Calculated properties

| formula | space group | case | lab value | functional | calculated band gap Eg [eV] |
|---|---|---|---|---|---|
| monoclinic Ni3Cl5Br | No. 8 | - | - | r2SCAN0 | 5.04 |
| orthorhombic CoNiP2 | No. 51 | - | - | DFT-LDA | 0.00 |
| cubic NaPtInPb | No. 216 | (110) facet, film 7.3 angstroms in thickness | - | GGA-PBEsol | 0.00 |
| SrAl2Si2 | - | (11-20) film, about 8 Å thick (on the ordered crystal's own axes), with Ca for the outermost Sr | - | GGA-PBE | 0.58 |
| tantalum monoarsenide | - | (100)-oriented film, ~9 Å thick, outermost As replaced by Ge | - | GGA-PBEsol | 0.00 |
| InGa2P3 | I-4m2 | - | - | GGA-PBEsol | 1.15 |
| Sc2GaAlN4 | P3m1 | - | - | B3LYP | 4.45 |
| Y2Sc4AlGaN8 | P1 | - | - | HSEsol | 1.52 |
| Cr4O4BrCl3 | - | 2D sheet | - | GGA-PBEsol | 0.60 |
| θ-aluminum(III) oxide | No. 12 | (100) facet, film 11.5 angstroms in thickness | bulk Al2O3 (θ, C2/m): band gap = 7.4 eV | HSE06@PBE | 6.14 |
| orthorhombic Na5LiC6 | No. 44 | (010) facet, film 18.2 angstroms in thickness | - | HSE06@PBE | 4.54 |
| monoclinic KSbSe2 | No. 13 | (001) facet, film 18.8 angstroms in thickness | - | HSE06@PBE | 1.70 |
| InScS3 | P63/mmc | (10-10) surface, 7.2 Å film | - | GGA-PBE | 1.07 |
| trigonal Al3NPAs | No. 156 | (11-20) facet, film 7.3 angstroms in thickness | - | SCAN | 1.69 |
| trigonal Mg3ICl5 | No. 157 | - | - | HSE06@PBE | 5.88 |
| hexagonal ordered GaTe0.5Se0.5 | No. 186 | - | GaTe0.5Se0.5 (alloy, monoclinic, C2/m): band gap = 1.8 eV (nanostructure, photoluminescence) | PBE+D3(BJ) | 0.36 |
| Hf3ZrN4 | Pm-3m | - | - | GGA-PBEsol | 0.00 |
| hexagonal zinc monoselenide | - | (10-10) facet, film 6.9 angstroms in thickness | bulk ZnSe (wurtzite, P63mc): band gap = 2.8 eV | HSE06@PBE | 2.86 |
| rhombohedral ZnSnBr6 | No. 146 | 2D sheet, 3L | - | HSE06@PBE | 2.94 |
| monoclinic Sc3AlInN5 | No. 8 | - | - | HSE | 2.37 |
| rhombohedral Cd2AsCl | No. 160 | - | - | HSE | 0.00 |
| trigonal Pb2SnSe3 | No. 164 | - | Pb2SnSe3 (alloy, Fm-3m): band gap = 0.1 eV (film, doped, 2 K, infrared Landau-level magneto-spectroscopy) | HSE | 0.28 |
| alpha-molybdic anhydride | - | 2D sheet, 2L | bulk MoO3 (Pnma): band gap = 2.9 eV (crystalline) | GGA-PBE | 1.69 |
| orthorhombic Al4TaNb3O16 | No. 71 | - | - | GGA-PBE | 1.44 |